Q: What does r2SCAN give for In₇Pt₃ (space group Im-3m)?
A: The ρ_calc is 10.74 g/cm^3, the formation energy with respect to competing phases is 11 meV/atom, the crystal binding energy relative to isolated atoms is 3.92 eV atom⁻¹ and the N(EF) is 0.19 per eV per atom.

Q: What does r2SCAN+rVV10 give for Hg₃S₃SeTl₂ (space group Cc)?
A: The ρ_calc is 8.42 g/cm^3, the formation energy with respect to competing phases is 2 meV/atom and the crystal binding energy relative to isolated atoms is 2.41 eV atom⁻¹.

Task: estimate the HSE06 result for BBe₃F₁₆K₄Li₃ (space group Cc).
Answer: theoretical energy band gap 9.03 eV

Q: What does linear response in PBEsol give for Cu₄PdSc (space group F-43m)?
A: The electron-phonon coupling constant λ is 0.33.

Task: estimate the r2SCAN+rVV10 result for Ga₂S₃ (gallium(III) sulfide) (space group Pmmn).
Answer: net spin moment 0.00 μ_B/atom

Q: What does r2SCAN give for low-temperature monoclinic barium bismuthate (space group P2₁/c)?
A: The volume per atom is 16.6 Å³/atom.
In experiments on it, the volume is 16.36 Å³/atom (diffraction).

Task: estimate the r2SCAN+rVV10 result for CaMgTe₂ (space group R-3m).
Answer: electron DOS mass 1.08 m₀, m*e along the lightest axis 0.25 m₀, maximum directional electron effective mass 0.54 m₀, energy separation to the next conduction band at the CBM 0.12 eV, hole density-of-states effective mass 0.72 m₀ and smallest principal effective mass of holes 0.31 m₀

Task: estimate the r2SCAN+rVV10 result for Cs2ScInI6 (space group P-3m1).
Answer: volume per atom 47.8 Å³/atom

Task: estimate the r2SCAN result for InLiZn (space group P-6m2).
Answer: volume per atom 19.0 Å³/atom

Task: estimate the rev-vdW-DF2 result for BiKTe₂ (space group R-3m).
Answer: volume per atom 36.8 Å³/atom

Task: estimate the HSE06 result for AcCdCuSe₃ (space group Cmcm).
Answer: theoretical energy band gap 1.77 eV

Q: What does phonons alone in r2SCAN, at 300 K give for Pd3In (space group P63/mmc)?
A: The electron λ_mfp (300 K, r2SCAN) is 15.3 nm.